Computed values

monoclinic BaAg2SnS2Se2 [C2], ε_biax = +1% in the (001) plane by hybrid DFT (HSE06) => lattice constant a 11.00 Å, lattice constant b 7.514 Å, lattice constant c 6.986 Å, density 5.221 g/cm³, mean distance to the nearest neighbour 2.576 Å, shortest distance from Ag to its first shell of neighbours 2.466 Å
chalcopyrite CdGeP2, -1% axial strain in the [001] direction by hybrid DFT (HSE06) => lattice constant a 5.782 Å, lattice constant c 10.73 Å, density 4.573 g/cm³, mean distance to the nearest neighbour 2.392 Å, shortest distance from Cd to its first shell of neighbours 2.567 Å, longest distance from Cd to its first shell of neighbours 2.567 Å; vs measured: unstrained CdGeP2 (I-42d): a = 5.741, c = 10.775 Å; unstrained CdGeP2 (chalcopyrite, I-42d): density 4.48 g/cm³
SnPb3CGe3 [P3m1] by DFT (r2SCAN) => lattice constant a 4.238 Å, lattice constant c 14.16 Å, density 7.312 g/cm³, mean distance to the nearest neighbour 2.562 Å
rhombohedral RbLi2SbBr6 [R-3] by DFT (r2SCAN) => lattice constant a 6.941 Å, lattice constant c 24.88 Å, density 3.361 g/cm³, mean distance to the nearest neighbour 2.810 Å
trigonal CdZnS2 [P3m1], ε_biax = +2% in the (0001) plane by DFT (r2SCAN) => lattice constant a 4.044 Å, lattice constant c 6.485 Å, density 4.373 g/cm³, mean distance to the nearest neighbour 2.402 Å, shortest distance from Zn to its first shell of neighbours 2.330 Å, longest distance from Zn to its first shell of neighbours 2.429 Å
C5P4 [R3c] by r²SCAN+D3(BJ) => lattice constant a 9.955 Å, lattice constant c 13.58 Å, density 1.573 g/cm³, mean distance to the nearest neighbour 1.509 Å, shortest distance from P to its first shell of neighbours 1.544 Å, longest distance from P to its first shell of neighbours 1.544 Å
BaSrZnN2 [I4mm] by DFT (r2SCAN) => lattice constant a 4.029 Å, lattice constant c 12.88 Å, density 5.056 g/cm³, mean distance to the nearest neighbour 2.132 Å
triclinic TlTeS [P1], ε_biax = +0.75% in the (001) plane by DFT (r2SCAN) => lattice constant a 4.627 Å, lattice constant b 6.924 Å, lattice constant c 6.970 Å, density 6.267 g/cm³, mean distance to the nearest neighbour 2.673 Å, shortest distance from Te to its first shell of neighbours 2.386 Å